compound & space group & system & theory & remark & result & experiment \\
\hline
HfNi2Te3 & C2/m & - & DFT-LDA & - & DOS within ~0.4 eV of E$_F$ 0.825 states/eV per atom & - \\
Cu$_4$In$_2$SnSb & Pm & - & GAM & - & DOS within ~0.4 eV of E$_F$ 0.354 states/eV per atom; excess enthalpy over a mechanical mixture of Pmc21 Cu$_2$InSn and Pmc21 Cu$_2$InSb 1.111 meV atom⁻¹ & - \\
SrMg$_8$Zn$_4$ & I4/mmm & N$_{\mathrm{i}}^{×}$ defect, 52-atom simulation cell & vdW-DF2 & - & DOS within ~0.4 eV of E$_F$ 0.401 states/eV per atom & - \\
Ba8Pt5 & Amm2 & neutral Ba vacancy (9-fold site), 26-atom cell & DFT (PBEsol) & - & DOS within ~0.4 eV of E$_F$ 0.580 states/eV per atom & - \\
CsCo2Se2 & I4/mmm & - & hybrid DFT (HSE06) & - & DOS within ~0.4 eV of E$_F$ 0.277 states/eV per atom; spin polarization near E$_F$ -36.17 %; maximum site-projected spin moment 2.262 Bohr magnetons & ordered moment = 0.772 μB (single crystal, for Co, 10 K, single-crystal neutron diffraction) \\
In$_2$CuMnS$_4$ & I$\bar{4}$2m & Va$_{\mathrm{S}}^{×}$ defect, 32-atom simulation cell & DFT (r2SCAN) & - & DOS within ~0.4 eV of E$_F$ 0.134 states/eV per atom; spin polarization near E$_F$ 9.07 %; net magnetic moment of the simulation cell (spin only) 17.99 Bohr magnetons; maximum site-projected spin moment 4.323 Bohr magnetons & - \\
YFeCo$_3$B & P6/mmm & - & DFT (r2SCAN) & - & DOS within ~0.4 eV of E$_F$ 0.689 states/eV per atom; spin polarization near E$_F$ -47.42 %; maximum site-projected spin moment 2.928 Bohr magnetons & ordered moment = 1.1 μB (for Fe, 300 K, 6i site, neutron diffraction) \\
SrCa3Hf4Sb8 & R-3m & - & DFT-LDA & - & DOS within ~0.4 eV of E$_F$ 0.259 states/eV per atom & - \\
E-phase TiNiSi & - & Si$_{\mathrm{Ni}}^{×}$ defect, 24-atom simulation cell & DFT (PBEsol) & - & DOS within ~0.4 eV of E$_F$ 0.576 states/eV per atom & - \\
Ta$_8$CuN$_9$ & R3m & middle pair & r2SCAN+SOC & - & DOS within ~0.4 eV of E$_F$ 0.257 states/eV per atom; pair interaction energy E$_{int}$ (negative values indicate attraction) 0.375 eV & - \\
Cd$_4$Sn$_4$Se$_5$STe$_2$ & I4mm & - & BEEF-vdW & - & DOS within ~0.4 eV of E$_F$ 0.188 states/eV per atom & - \\
La$_4$RuGa$_2$ & P1 & Ru$_{\mathrm{La}}^{×}$ defect (site 4 of 8), 28-atom simulation cell & OFR2 & doubtful: a reported test of magnetic order or of stability may not show what is said of it & DOS within ~0.4 eV of E$_F$ 0.861 states/eV per atom & - \\
Pd$_3$In & Pm$\bar{3}$m & - & DFT (r2SCAN) & - & DOS within ~0.4 eV of E$_F$ 0.703 states/eV per atom & - \\
MgLa$_2$CoC & P4/mmm & P$_{\mathrm{C}}$ defect, 1 in every 6 substituted & DFT-LDA & - & DOS within ~0.4 eV of E$_F$ 0.702 states/eV per atom & - \\
TiNbAl$_6$ & C2/m & - & DFT (PBEsol) & - & DOS within ~0.4 eV of E$_F$ 0.330 states/eV per atom & - \\
TaW3 & P4/mmm & Zr substituting for Ta, 1 in 8 & rev-vdW-DF2 & - & DOS within ~0.4 eV of E$_F$ 0.432 states/eV per atom & - \\
Zr$_3$C$_2$Sn MAX phase & - & Hf$_{\mathrm{Zr}}$ defect (3-fold site), 1 in every 18 substituted & DFT (PBEsol) & - & DOS within ~0.4 eV of E$_F$ 0.266 states/eV per atom & - \\
ordered Ti$_5$Ge$_{1.5}$Si$_{1.5}$ & P$\bar{6}$2m & - & hybrid DFT (HSE06) & - & DOS within ~0.4 eV of E$_F$ 0.423 states/eV per atom & - \\
Ti$_2$Sn & P6$_3$/mmc & - & DFT (r2SCAN) & - & DOS within ~0.4 eV of E$_F$ 0.773 states/eV per atom & - \\
La$_2$Pd$_4$AuSb$_3$ & C222 & Bi$_{\mathrm{Sb}}$ defect (4-fold site), 1 in every 9 substituted & hybrid DFT (HSE06) & - & DOS within ~0.4 eV of E$_F$ 0.317 states/eV per atom & - \\
Sc$_3$SnO & C2/m & - & DFT (r2SCAN) & - & DOS within ~0.4 eV of E$_F$ 0.758 states/eV per atom & - \\
VMo$_8$ & I4/mmm & Va$_{\mathrm{Mo}}^{×}$ defect (next to 8 Mo), 27-atom simulation cell & DFT (PBEsol) & - & DOS within ~0.4 eV of E$_F$ 0.701 states/eV per atom & - \\
1T-NbS$_2$ & - & Se$_{\mathrm{S}}$ defect, Se doping level: 12.5% & r2SCAN+D3(BJ) & - & DOS within ~0.4 eV of E$_F$ 0.518 states/eV per atom & - \\
Zr$_6$NbC$_7$ & R$\bar{3}$m & Va$_{\mathrm{Zr}}^{×}$ defect (site 2 of 3), 42-atom simulation cell & DFT (PBEsol) & doubtful: the cell's symmetry or starting geometry may have kept it from a lower structure & DOS within ~0.4 eV of E$_F$ 0.234 states/eV per atom & - \\